Relaxed structures from a DFT study of BAs (F-43m) with O on 3.12% of the As sites (1.1×10²¹ cm⁻³); periodic array of neutral dopants, at the undoped r2SCAN lattice

They can include metastable forms, forms that only their symmetry keeps from distorting, and reference structures, such as a clean host or a free molecule. Many lattices were held, and may come from another functional.

A doped cell (31 As, 32 B and 1 O atoms, net moment 1 μB), relaxed in r2SCAN on the undoped crystal's lattice:
64
Lattice="9.5689 0 0 0 9.5689 0 0 0 9.5689" pbc="T T T"
B 4.801 0.001 0.016
B 2.351 2.392 0.028
B 9.568 4.768 0.016
B 2.396 7.172 0.013
B 7.177 7.217 0.028
As 5.977 1.24 1.193
As 3.559 3.596 1.188
As 8.329 3.592 1.193
As 1.184 5.982 1.205
As 5.973 6.01 1.188
As 3.587 8.385 1.205
As 1.112 1.179 1.265
As 8.39 8.457 1.265
B 4.754 2.412 2.373
B 2.351 4.757 2.393
B 7.157 4.814 2.373
B 0.004 7.192 2.41
B 4.812 7.217 2.393
B 2.377 9.565 2.41
B 7.281 0.28 2.497
B 9.289 2.288 2.497
O 8.075 1.493 3.291
As 5.977 3.592 3.545
As 3.582 1.198 3.587
As 1.112 3.52 3.606
As 3.603 5.966 3.592
As 8.371 5.987 3.587
As 1.218 8.35 3.614
As 6.049 8.457 3.606
B 7.281 2.288 4.505
B 2.377 2.375 4.788
B 0.002 4.786 4.787
B 4.801 4.768 4.783
B 2.42 7.149 4.796
B 7.194 7.192 4.788
B 4.783 9.567 4.787
B 0.151 9.418 4.936
As 6.049 1.179 5.896
As 8.39 3.52 5.896
As 1.218 1.171 6.003
As 3.587 3.58 5.968
As 1.203 5.968 5.987
As 5.989 5.982 5.968
As 3.601 8.366 5.987
As 8.398 8.35 6.003
B 4.812 2.392 7.136
B 7.177 4.757 7.136
B 0.004 2.375 7.161
B 2.396 4.772 7.181
B 0.012 7.149 7.204
B 4.797 7.172 7.181
B 2.42 9.557 7.204
B 7.194 9.565 7.161
As 5.973 3.596 8.344
As 3.603 1.192 8.388
As 8.371 1.198 8.367
As 1.184 3.58 8.371
As 3.587 5.982 8.371
As 8.377 5.966 8.388
As 1.203 8.366 8.386
As 5.989 8.385 8.371
B 7.157 2.412 9.539
B 4.777 4.792 9.562
B 0.002 9.567 9.568

A doped cell (31 As, 32 B and 1 O atoms, net moment 0.9 μB), relaxed in r2SCAN on the undoped crystal's lattice:
64
Lattice="9.5689 0 0 0 9.5689 0 0 0 9.5689" pbc="T T T"
B 0.001 -0.001 0.002
B 2.377 2.395 0.015
B 7.176 2.393 0.002
B 0.002 4.769 0.015
B 4.784 4.785 0
B 2.393 7.176 0
B 7.174 7.192 0.015
B 4.799 9.567 0.015
As 1.162 1.186 1.231
As 6.015 1.206 1.231
As 3.586 3.586 1.198
As 8.362 3.554 1.231
As 1.194 5.978 1.198
As 5.983 5.983 1.198
As 3.591 8.375 1.198
As 8.383 8.407 1.231
B 2.391 -0.001 2.391
B 4.786 2.393 2.391
B 2.377 4.769 2.39
B 7.176 4.783 2.391
B 0.001 7.178 2.391
B 4.799 7.192 2.39
B 7.258 0.082 2.474
B 9.487 2.311 2.474
As 3.588 1.196 3.588
O 8.373 1.196 3.588
As 1.162 3.554 3.599
As 6.015 3.554 3.578
As 3.588 5.981 3.588
As 8.373 5.981 3.588
As 1.162 8.407 3.578
As 6.015 8.407 3.599
B 9.487 0.082 4.703
B 7.258 2.311 4.703
B 4.786 -0.001 4.785
B 2.391 2.393 4.785
B 0.001 4.783 4.785
B 4.799 4.769 4.787
B 2.377 7.192 4.787
B 7.176 7.178 4.785
As 1.162 1.206 5.946
As 6.015 1.186 5.946
As 8.383 3.554 5.946
As 8.362 8.407 5.946
As 3.591 3.586 5.978
As 1.194 5.983 5.978
As 5.983 5.978 5.978
As 3.586 8.375 5.978
B 7.176 -0.001 7.175
B 0.001 2.393 7.175
B 4.799 2.395 7.162
B 2.393 4.785 7.177
B 7.174 4.769 7.162
B 0.002 7.192 7.162
B 4.784 7.176 7.177
B 2.377 9.567 7.162
As 3.588 1.196 8.373
As 8.373 1.196 8.373
As 1.194 3.586 8.375
As 5.983 3.586 8.37
As 3.588 5.981 8.373
As 8.373 5.981 8.373
As 1.194 8.375 8.37
As 5.983 8.375 8.375

A doped cell (31 As, 32 B and 1 O atoms, net moment 1 μB), relaxed in r2SCAN on the undoped crystal's lattice:
64
Lattice="9.5689 0 0 0 9.5689 0 0 0 9.5689" pbc="T T T"
B 4.796 0.006 0.018
B 2.378 2.39 0.018
B 4.774 4.795 0.013
B 9.564 4.774 0.018
B 2.399 7.17 0.013
B 7.179 7.191 0.018
As 1.179 1.167 1.185
As 5.994 1.229 1.185
As 3.574 3.589 1.207
As 8.341 3.575 1.185
As 1.193 5.971 1.206
As 5.98 5.995 1.206
As 3.599 8.377 1.207
As 8.402 8.39 1.185
B 2.393 0.002 2.392
B 7.428 0.256 2.361
B 9.314 2.141 2.362
B 4.78 2.395 2.392
B 2.345 4.742 2.405
B 7.175 4.789 2.391
B -0.001 7.177 2.392
B 4.827 7.224 2.405
O 8.369 1.199 2.926
As 3.587 1.198 3.588
As 1.086 3.481 3.582
As 5.976 3.593 3.583
As 3.587 5.983 3.588
As 8.372 5.983 3.588
As 1.198 8.372 3.583
As 6.088 8.483 3.582
B 4.8 0.011 4.777
B 2.374 2.385 4.778
B 4.773 4.796 4.793
B 9.558 4.769 4.777
B 2.401 7.169 4.793
B 7.184 7.196 4.778
B 7.014 2.555 4.963
B 0.158 9.411 4.962
As 1.204 1.202 6
As 5.97 1.194 6
As 3.572 3.587 5.973
As 8.375 3.6 6
As 1.192 5.967 5.973
As 5.982 5.997 5.972
As 3.603 8.378 5.973
As 8.368 8.365 6
B 7.179 0.005 7.19
B 4.758 2.405 7.192
B 9.564 2.391 7.19
B 2.387 4.782 7.181
B 7.164 4.812 7.192
B 0.01 7.153 7.191
B 4.787 7.183 7.181
B 2.416 9.56 7.191
As 3.587 1.198 8.396
As 8.371 1.198 8.377
As 1.193 3.588 8.383
As 5.96 3.609 8.361
As 3.587 5.983 8.374
As 8.372 5.982 8.396
As 1.214 8.356 8.36
As 5.982 8.377 8.383
B 7.148 2.422 9.534
B 0.026 9.543 9.534
